Computed values

NiAs-type PtSn [No. 194] by r²SCAN → average volume per atom 20.3 A^3/atom [measured: volume = 19.91 Å³/atom (diffraction)]
hcp thallium metal by HSE06+D3 → average volume per atom 27.7 A^3/atom [measured: volume = 28.57 Å³/atom (297 K, diffraction)]